Compound	Symmetry	Case	Functional	Calculated largest E_g near the Fermi energy [eV]	Calculated E_gap (HOMO-LUMO) [eV]	expt.
tungsten sulfide selenide	P6̄m2, hexagonal	-	GFN1-xTB (tight binding)	0.963	0.963	WSeS (P3m1): optical gap = 1.84 eV (film, 1 layer, photoluminescence band centre)
tetragonal zirconium(IV) oxide	-	neutral O vacancy (V_O), 24-atom simulation cell	GGA-PBEsol	2.823	0.988	undoped ZrO2 (tetragonal, P42/nmc): band gap = 5.8 eV